Calculated properties

Crystal; Space group; Case; Method; Result; experiment
RbLiSnO2; C2/m; -; vdW-DF-cx; magnetic moment 0.00 μ_B/atom; -
Pt2Te3; R-3m, no. 166; -; rev-vdW-DF2; magnetic moment 0.00 μ_B/atom; -
Cd5CsTl4; P6mm, no. 183; -; DFT-LDA; ΔEf 0.00 eV per atom; -
sodium trithiophosphate; Cmc2_1, no. 36; -; GW (G0W0 from r2SCAN); calculated energy gap 5.39 eV; -
tantalum disilicide; I4/mmm, no. 139; -; r2SCAN+rVV10; magnetic moment 0.00 μ_B/atom; -
O5SnZr2; P2_1/c, no. 14; -; r2SCAN with independent particles and HSE06's gap, at long wavelengths; "zero-frequency birefringence at the independent-particle level 0.056; independent-particle refractive index in the long-wavelength limit 2.32"; -
demicheleite-(Cl) (bismuth sulfochloride); -; -; evGW0 from r2SCAN; minimum direct band gap (evGW0) 3.02 eV; band gap 1.89 eV (experimental value quoted from Springer Materials)
Cu4Ga2Pd; R-3m, no. 166; -; DFT (PBEsol); "crystallographic density Dx 9.34 g/cm^3; total density of states (TDOS) at EF 0.31 per eV per atom"; -
Sc2Be2C2O; R-3m; temperature: 300; Boltzmann equation in PET-MAD, on a structure that the potential relaxed and DFT didn't; "coherence fraction κC/κL at 300 K (MLIP, BTE) 1 %; four-phonon scattering rate normalized to the total rate for heat-carrying phonons at 300 K (BTE with MLP force constants) 7 %; Λ50 at 300 K (phonon BTE, MLIP) 42.2 nm"; -
CaHgNa2; Pmmn, no. 59; -; r2SCAN+rVV10; "solar absorptivity of a planar surface 25 %; plasmonic quality factor −ε1/ε2 at 555 nm 1.74; power reflection coefficient at 555 nm 75 %; luminous transmittance in daylight (10 nm film) 48 %; ΔR between polarizations at 555 nm 9 points; ratio of the second-largest to the largest principal plasma energy 0.89"; -
cubic sodium selenoantimonate; -; -; r2SCAN meta-GGA; ion-clamped dielectric constant (r²SCAN) 5.45; -
rock-salt cesium chloride; -; -; r2SCAN+rVV10; "crystallographic density Dx 3.37 g/cm^3; energy relative to competing phases 39 meV per atom; cohesive energy 3.35 eV per atom"; "density 3.23 g/cm³ (halite type, high-temperature phase); CsCl (Pm-3m): cohesive energy 154 kcal/mol (298 K)"
Cu4KSe3; P4/mmm, no. 123; -; phonons alone in r2SCAN, at 300 K; mean free path of conduction electrons at 300 K with the r2SCAN meta-GGA 4.2 nm; -
TlSeH; P21/m; -; r2SCAN meta-GGA; "crystallographic density Dx 6.49 g/cm^3; energy relative to competing phases 13 meV per atom; cohesive energy 2.55 eV per atom"; -
sodium hexafluoroantimonate; R-3, no. 148; -; r2SCAN meta-GGA; "crystallographic density Dx 3.54 g/cm^3; energy relative to competing phases -193 meV per atom; cohesive energy 3.84 eV per atom"; -
AuOCl; P21/c; -; r2SCAN+rVV10; "lowest Γ-point optical vibrational wavenumber 73 cm^-1; maximum zone-center phonon frequency with LO-TO splitting 656 cm^-1"; -